1. CrSi2-type TaGe₂: DFT-HSE06 volume 16.0 A^3/atom; vs lab value: volume 15.79 Å³/atom (diffraction)
2. Sr₂Pd₃ in Immm: DFT-r2SCAN volume 23.3 A^3/atom
3. Mg6TeS5 in Cm: r²SCAN+D3(BJ) volume 25.1 A^3/atom
4. BaCaBiSbO₆ in R3: mBEEF volume 15.1 A^3/atom